## 2H-SnS2 (space group P-3m1)
MS2 results
volume: 25.4 Å³/atom

## AlO(OH) (space group Pmn21)
vdW-DF3-opt2 results
volume: 7.1 Å³/atom
lab value: volume = 7.05 Å³/atom (diffraction)

## AlV4S8 (space group F-43m, No. 216)
B3LYP results
volume: 19.4 Å³/atom

## cubic Rb2S
BLYP results
volume: 42.4 Å³/atom
lab value: volume = 37.31 Å³/atom (diffraction)

## SrMgF4 (space group P21)
HSEsol results
volume: 12.9 Å³/atom
lab value: volume = 13.31 Å³/atom (298 K, diffraction)

## Bi2Fe4O9 (space group Pbam)
DFT (PBEsol) results
volume: 13.2 Å³/atom
lab value: volume = 13.43 Å³/atom (diffraction)

## rock-salt RbCl
B3LYP results
volume: 38.2 Å³/atom
lab value: volume = 35.60 Å³/atom (diffraction)

## CaTa4O11 (space group P6_322, No. 182)
vdW-DF2 results
volume: 13.7 Å³/atom
lab value: volume = 12.81 Å³/atom (diffraction)

## ErPdBi (space group F-43m, No. 216)
LAK results
volume: 25.9 Å³/atom

## demicheleite-(I) (BiSI)
revPBE results
remark: it relaxed far from the starting structure
volume: 52.6 Å³/atom
lab value: volume = 29.62 Å³/atom (diffraction)

## Hf5Sn3 (space group P6_3/mcm, No. 193)
r2SCAN+rVV10 results
volume: 21.6 Å³/atom
lab value: volume = 21.79 Å³/atom (diffraction)

## Lu5Sn3 (space group P6_3/mcm, No. 193)
optB88-vdW results
volume: 26.1 Å³/atom